Calculated properties

At the r²SCAN+U level, orthorhombic neodymium chromite (space group Pnma, no. 62) shows a volume of 11.6 Å³ per atom. As measured, NdCrO3 (Pnma) has a volume of 11.33 Å³/atom (diffraction).

At the DFT-r2SCAN level, rhombohedral Sc₅SbSe₄ (space group R-3m, no. 166) shows a formation energy of -1.66 eV per atom.

According to DFT-HSE06, rhombohedral NdH₂Cl (space group R-3m, no. 166) (remark: 4f levels left out) has a calculated band gap of 2.58 eV.

At the DFT-r2SCAN level, Cu4Al (space group P213) shows an adsorption energy of S by r2SCAN of -1.939 eV.